First-principles data

DFT-PBE predicts that CaCu5-type Co5Gd (uniaxial strain ε = -1.5% along [0001]) has a net magnetization of 2.3 μ_B/atom. Measurements on unstrained Co5Gd (P6/mmm) find a saturation moment per atom of 0.2 μB.

DFT-PBE predicts that Pt3Fe (space group P4/mmm) has a net magnetization of 0.0 μ_B/atom. As measured, Pt3Fe (disordered fcc, Fm-3m) has a saturation moment per atom of 1 μB (disordered by cold working, low temperature).

DFT (LDA) predicts that SnTi2MnO6 (space group R3) ((0001) biaxial strain, ε_∥ = +2%, ε_⊥ = 0) has a net magnetization of 0.5 μ_B/atom.

DFT (LDA) predicts that NiPtCoCu (space group Pmmm) ((100)-plane biaxial strain: -1.5%) has a net magnetization of 0.6 μ_B/atom.

DFT-PBEsol gives Ru2SnPb3O9 (space group P4/mmm) ((110)-plane biaxial strain: +1%) a net magnetization of 0.2 μ_B/atom.

DFT-r2SCAN predicts that Ag2Pt3Ru5 (space group Cmmm) has a net magnetization of 0.7 μ_B/atom.

DFT (LDA) gives a sheet of CrGeTe3 (+2.4% biaxial strain in its plane) a net magnetization of 0.6 μ_B/atom.

mBJ predicts that WNiSrBaO6 (space group F-43m) (uniaxial strain ε = +1.6% along [001]) has a net magnetization of 0.2 μ_B/atom.

DFT-PBE gives NiFe (space group P4/mmm) (with the lattice vectors of FePd) a net magnetization of 1.8 μ_B/atom. Experimentally, unstrained Fe0.5Ni0.5 (alloy, Fm-3m) has a saturation moment per atom of 1.65 μB (magnetisation).

RPBE gives PdCo3B2 (space group Fmm2) (uniaxial strain ε = -3% along [001]) a net magnetization of 0.5 μ_B/atom.

DFT-PBEsol predicts that Heusler SnCo2Ti (space group Fm-3m) has a net magnetization of 0.5 μ_B/atom. As measured, it has a saturation moment per atom of 0.5 μB (low temperature compared to Tc, SQUID magnetometry).

DFT (LDA) predicts that NaCl-type cerium antimonide ((001)-plane biaxial strain: +2%) has a net magnetization of 0.5 μ_B/atom. Experiment gives unstrained CeSb (field-aligned paramagnetic phase above the 1/3 plateau, Fm-3m) a saturation moment per atom of 1 μB (single crystal, SQUID magnetometry).

DFT (LDA) gives Sr2RuNbO6 (space group P4/mmm) a net magnetization of 0.1 μ_B/atom.

PBE+U gives CrTl2AgF6 (space group Fm-3m) a net magnetization of 0.3 μ_B/atom.

SCAN predicts that Pt6FeMn (space group P4/mmm) ((100)-plane biaxial strain: -0.8%) has a net magnetization of 1.2 μ_B/atom.

DFT-PBEsol gives PdGd (space group Cmcm) (uniaxial strain ε = -0.5% along [010]) a net magnetization of 3.6 μ_B/atom.